Simulation summary

hybrid DFT (HSE06) run on rhombohedral GeC (R3m, rhombohedral) finished: theoretical band-gap energy = 2.87 eV
DFT-PBEsol run on cubic HfPtSi (F-43m, cubic), -1% uniaxial deformation along [001] finished: V/N = 18.4 Å3/atom; vs experiment: unstrained HfPtSi (Pnma): volume 15.91 Å³/atom (diffraction)
DFT (LDA) run on Ge2Sn4SiC (Amm2), -0.8% uniaxial strain along [100] finished: theoretical band-gap energy = 0.00 eV
DFT-PBEsol run on tetragonal SrCdWMoO8 (I-4, tetragonal) finished: bulk modulus B = 84 GPa
DFT (r2SCAN) run on rhombohedral Pb4CdSTe4 (R3m, rhombohedral) (remark: without LO-TO splitting) finished: ω_max(Γ) = 189 cm^-1
DFT-PBEsol run on orthorhombic ordered CdS0.25Te0.75 (Pmm2, orthorhombic) finished: me* = 0.06 m_0
rVV10 run on rhombohedral RaAlInBr6 (R3, rhombohedral) finished: RaIn2Br6–RaAl2Br6 mixing energy (R3 endmembers as reference) = -9.491 meV atom⁻¹
DFT (r2SCAN) run on rhombohedral ordered Mg0.25Cd0.5Zn0.25Se (R3m, rhombohedral) finished: lowest ω_opt(Γ) (< 0 if imaginary) = 28.35 cm^-1, average electronic part of the relative permittivity = 5.880, directionally averaged long-wavelength refractive index = 2.425
DD-r2SCANH run on trigonal BaTiNb2O8 (P-3m1, trigonal) finished: theoretical band-gap energy = 5.78 eV
DFT (r2SCAN) run on trigonal MgScTi (P3m1, trigonal) finished: density of states within about 0.2 eV of the Fermi energy = 0.977 states/eV per atom, mean magnitude of the group velocity on the Fermi surface = 1.670 10⁵ m/s, Drude ħω_p (rms average over x, y and z) = 2.104 eV, intraband plasma frequency ωp (E ∥ ab) = 2.416 eV, bare c-axis plasma frequency ωp,c = 1.270 eV, product of resistivity and electron mean free path, averaged over directions = 23.22 10⁻¹⁶ Ω m²
DFT-PBEsol run on IrAg2Co3 (P2/m) finished: V/N = 13.3 Å3/atom
PBEsol on HSE06 bands+SOC run on orthorhombic Ga2SSe2 (Imm2, orthorhombic) finished: isotropic average of the electron mobility at T = 300 K = 358.9 cm² V⁻¹ s⁻¹, isotropically averaged hole mobility (T = 300 K) = 12.99 cm² V⁻¹ s⁻¹
DFT-PBEsol run on rhombohedral SbInTe2 (R-3m, rhombohedral) finished: V/N = 30.8 Å3/atom
DFT (r2SCAN) run on tetragonal ordered Mg0.25Cd0.25Zn0.5S (I-42m, tetragonal) finished: ρ = 3.788 g/cm3, mean NN distance = 2.385 angstrom, lattice parameter a = 5.550 angstrom, c-axis lattice parameter = 11.26 angstrom, mean S-site bond distance (CN = 4) = 2.417 angstrom
DFT-PBEsol run on MgCdHf2O6 (Amm2) finished: me* = 0.40 m_0
r2SCAN+rVV10 run on tetragonal ordered Rb0.5K1.5In2PbSn (I4mm, tetragonal) (remark: doubtful) finished: density of states within about 0.4 eV of the Fermi energy = 0.215 states/eV per atom